Calculated properties

wurtzite MgS [P6_3mc] by r2SCAN+rVV10 → elastic shear modulus 20 GPa, E-modulus 55 GPa
rhombohedral Sc4Ba3O9 [R-3m] by r2SCAN+rVV10 → volumetric mass density 5.36 g/cm³, signed distance to the hull of all other phases (positive above) -20 meV per atom, cohesive energy per atom 6.67 eV atom⁻¹
guanajuatite (Bi2Se3) by HSE → theoretical E_g (direct) 1.53 eV [measured: Bi2Se3 (quintuple-layer structure, R-3m): band gap 0.3 eV (ARPES)]
monoclinic As2TeS2(40-1) slab [C2/m] by r2SCAN+rVV10 → surface energy γ 0.27 J m⁻²